Computed values

When HLiS in Ama2 is calculated with hybrid DFT (HSE06), the volume per atom is 15.8 Å³/atom. When it is measured, the volume is 15.90 Å³/atom (diffraction).

When BiLaO₆Ra₂ in Fm3̄m is calculated with DFT (r2SCAN), the volume per atom is 17.7 Å³/atom.

We ran hybrid DFT (HSE06) on cubic double perovskite AlNbO₆Sr₂ and found that its volume per atom is 11.7 Å³/atom.

We ran r²SCAN+U on BaNiO₂ in R3̄m and found that its volume per atom is 14.0 Å³/atom. In experiments on BaNiO2 (Cmcm), the volume is 15.58 Å³/atom (diffraction).

When Al₄Co₂Pt in P4/mmm is calculated with DFT (PBE), the volume per atom is 14.2 Å³/atom.

We ran r²SCAN+rVV10 on Hg₃Na₄O₄ in P4/mmm and found that its volume per atom is 16.3 Å³/atom.

When SrSO₄·H₂O in P3₂ is calculated with r²SCAN+rVV10, the volume per atom is 11.2 Å³/atom.

We ran DFT (PBE) on HNaO in R3̄ and found that its volume per atom is 15.7 Å³/atom. Experiment gives HNaO (P21/m) a volume of 10.98 Å³/atom (diffraction).